DFT results

## Se$_2$W, two-dimensional (2D) nanosheet
PBE+rVV10L results
calculated E$_g$: 1.61 eV

## Cd3S2Se (space group P2/m), -0.8% biaxial strain in the (001) plane
r2SCAN results
calculated E$_g$: 0.16 eV

## Cd$_2$Mg$_3$O$_5$ (space group Immm), biaxial ε$_∥$ = +3%, (001) plane
PBE0+D3(BJ) results
remark: doubtful: the step to a band edge, which was taken from another method's bands, may not hold here
calculated E$_g$: 3.51 eV

## hexagonal AlGaIn2O6 (space group P-6m2), shear strain of +4.5% between the [0001] and [11-20] directions
r2SCAN results
calculated E$_g$: 2.13 eV

## Cl$_2$Co (space group C2/m)
LDA results
calculated E$_g$: 0.00 eV
observed: Cl2Co (R-3m): optical gap 3.35 eV (single crystal, charge-transfer absorption edge)

## As$_3$In$_4$N$_8$Y (space group P3m1), in the unit cell of In$_4$YSc$_3$N$_8$
HSE06 results
calculated E$_g$: 0.00 eV

## GeSi$_3$ (space group P2/m)
HSE06@PBE results
calculated E$_g$: 0.77 eV

## Ta2O5 (space group Pmmn)
PBE results
calculated E$_g$: 2.30 eV
observed: Ta2O5 (phase not stated): band gap 4.0 eV

## AuCu$_3$Ge$_4$ (space group P2/m)
PBEsol results
calculated E$_g$: 0.00 eV

## Ir (space group Fd$\bar{3}$m)
PBE results
calculated E$_g$: 0.00 eV
observed: Ir (fcc, Fm-3m): band gap 0 eV (a metal, no gap)

## C$_5$Hf$_8$ (space group R$\bar{3}$m), in the unit cell of Ti$_8$C$_5$
PBE results
calculated E$_g$: 0.00 eV

## CsLi$_3$S$_2$ (space group P$\bar{3}$m1), +2% biaxial strain in (0001), no Poisson relaxation
HSE06@PBE results
calculated E$_g$: 3.55 eV

## Li6CoMnN4 (space group I222), +0.75% biaxial strain in the (001) plane
r²SCAN+rVV10 results
remark: doubtful
calculated E$_g$: 0.00 eV

## AgAlIrPt (space group P4mm), in the unit cell of CoPtAgAl
WC results
calculated E$_g$: 0.00 eV

## BCoN$_2$ (space group P$\bar{6}$m2)
rVV10 results
calculated E$_g$: 0.00 eV

## Ag$_9$AuIn$_2$ (space group Cmmm)
revTPSS results
calculated E$_g$: 0.00 eV

## Ti3Co3Ge2Si (space group P-6), +1% biaxial strain in the (0001) plane
PBE results
calculated E$_g$: 0.00 eV

## BaO$_6$PbTi$_2$ (space group Pmm2)
HSE06 results
calculated E$_g$: 3.62 eV

## GeF2 (space group Pnma), -1.5% biaxial strain in the (010) plane
LDA results
calculated E$_g$: 3.88 eV

## O$_4$TiV (space group P2$_1$/m)
PBEsol results
remark: doubtful: the gap is so narrow that the bands may be crossed or inverted
calculated E$_g$: 0.14 eV

## BeHg3Zn2S6 (space group Cm)
HSE06@PBE results
calculated E$_g$: 1.49 eV

## In2GaSb3 (space group I-4m2)
r2SCAN results
remark: doubtful: so small a gap may close between the k-points
calculated E$_g$: 0.07 eV

## S$_5$Se$_3$W$_4$ (space group Cm)
GFN1-xTB (tight binding) results
calculated E$_g$: 1.82 eV

## MgO$_6$Ta$_2$ (space group P4$_2$/mnm), at a pressure of 8 GPa
HSE06@PBE results
calculated E$_g$: 4.91 eV
observed: MgO6Ta2 (P42/mnm) at ambient pressure: band gap 4.28 eV (absorption edge in optical transmission)

## BeNaSb (space group P6$_3$/mmc), biaxial ε$_∥$ = -1.6%, (0001) plane
PBEsol results
calculated E$_g$: 0.73 eV

## CdO (space group P4$_2$/mnm)
r²SCAN+D4 results
calculated E$_g$: 0.17 eV
observed: CdO (Fm-3m): optical gap 2.3 eV (direct)

## NaLaZr2O6 (space group Imm2), -1% uniaxial strain along [010]
WC results
calculated E$_g$: 3.76 eV

## AsC$_2$CuO$_6$ (space group R$\bar{3}$)
PBEsol results
calculated E$_g$: 0.90 eV

## tetragonal O$_3$PbTi (space group P4mm)
r²SCAN+rVV10 results
calculated E$_g$: 1.96 eV

## BaCuO$_4$Pb (space group I4mm), biaxial ε$_∥$ = +2.25%, (100) plane
PBEsol results
calculated E$_g$: 0.00 eV

## Cs2AgBiCl6 (space group Fm-3m), at 4 GPa
r²SCAN+rVV10+SOC results
calculated E$_g$: 1.42 eV
observed: Cs2AgBiCl6 (elpasolite (double perovskite), Fm-3m) at ambient pressure: band gap 2.77 eV (powder, indirect)

## rhombohedral AlBi2FeO6 (space group No. 146), at the lattice parameters of ScBi2FeO6
PBEsol results
remark: doubtful
calculated E$_g$: 0.91 eV